First-principles data

At the HSE06@PBE level, α-quartz silicon(IV) oxide (P3221) shows a calculated band gap of 7.69 eV. Experiment gives SiO2 (P3221) a band gap of 9.0 eV (quartz, approximate).
At the LDA+U level, orthorhombic calcium lead zirconium oxide CaPbZr2O6 (Pmm2) (remark: doubtful) shows a mean electron effective mass of 0.93 electron masses.
At the DFT (LDA) level, a (100)-oriented tetragonal Al3PAs2 surface (I-4m2) (7.9 Å thick) shows an ionization potential of 5.63 eV.
According to DFT (LDA), a (110)-oriented orthorhombic intermetallic FeCoPd2 surface (Pmmm) (8.8 Å thick) has a net magnetic moment of 1.38 μB per atom.
According to optB88-vdW, a (10-10)-oriented 2H-aluminum monophosphide surface (13.4 Å thick) (remark: doubtful: it includes the strain energy of another functional's geometry) has a surface energy of 1.01 J/m².
At the PET-OMat-S+D3(BJ) (machine-learned potential) level, trigonal lithium indium ditelluride (P3m1) shows a shear modulus (Hill average) of 9.42 GPa, a Young's modulus (Hill average) of 25.17 GPa, an elastic constant C11 of 44.58 GPa, an elastic constant C12 of 26.96 GPa, an elastic constant C13 of 12.17 GPa and an elastic constant C33 of 42.00 GPa.
According to DFT (r2SCAN), a (11-20)-oriented rhombohedral ordered Hg0.8Zn0.2Te surface (R3m) (9.1 Å thick) has an ionization potential of 5.21 eV.
At the DFT (r2SCAN) level, cubic ordered Cs0.75Rb0.25F (Pm-3m) shows a bulk modulus of 27 GPa.
According to rSCAN, a neutral vacancy on the N sublattice in WC-type niobium(III) nitride (cell size N_atoms = 36) has a density of states within about 0.4 eV of the Fermi level of 0.188 states/eV per atom.
According to SevenNet-l3i5 (machine-learned potential), monoclinic ordered Mg0.75Cd0.125Hg0.125F2 (C2/m) has a bulk modulus of 80 GPa.
At the DFT-PBE level, Zn substituting for Ga in monoclinic ordered Al1.5Ga0.5O3 (Cm) (substitution level 1/4) shows a lattice constant a of 12.12 Å, a lattice constant b of 2.986 Å, a lattice constant c of 5.734 Å, a mean distance from the doped site to its 6 nearest neighbours of 2.090 Å and a change in volume per atom of 0.589 %.
At the PET-MAD-S 1.6 (machine-learned potential) level, a (11-20)-oriented rhombohedral Cd2NF surface (R-3m) (5.2 Å thick) shows a surface energy of 1.16 J/m².
At the r²SCAN+rVV10 level, In substituting for Mo in a sheet of ordered W0.5Mo0.5Te2 (substitution level 1/6) (remark: doubtful: it includes the strain energy of another functional's geometry) shows a substitution energy of 1.94 eV.
According to SevenNet-0 (machine-learned potential), monoclinic ordered W0.5Mo0.5Si2 (C2/m) has a bulk modulus of 213 GPa.
At the optB88-vdW level, orthorhombic ordered Ge0.375Si0.625 (Amm2) shows a calculated widest gap near the Fermi level of 0.557 eV and a calculated gap between filled and empty levels of 0.557 eV.
At the vdW-DF-cx level, a (110)-oriented zinc-blende cadmium monosulfide surface (4.2 Å thick) shows an electron affinity of 4.05 eV. Experimentally, CdS (P63mc) has an electron affinity of 4.8 eV (single crystal, photoemission).